Calculated properties

- cubic Laves phase Pt2Ho: PBE+D3 lattice parameter a 7.590 angstrom; vs experiment: a = 7.586 Å (diffraction)
- Hg3Bi2S2Cl8 in C2/m, no. 12, structure relaxed with r2SCAN+rVV10: mTASK calculated electronic band gap 4.25 eV; vs experiment: band gap 3.26 eV (optical measurement)
- tetragonal thallium monoselenide in I4/mcm, no. 140, structure relaxed with r2SCAN+rVV10: QSGW with the vertex calculated direct band gap 1.46 eV; vs experiment: smallest direct gap 0.99 eV (in the basal plane, polarised optical measurement)
- cubic Laves phase Fe2Zr: rVV10 lattice parameter a 7.057 angstrom; vs experiment: a = 7.072 Å (C15 (MgCu2 type))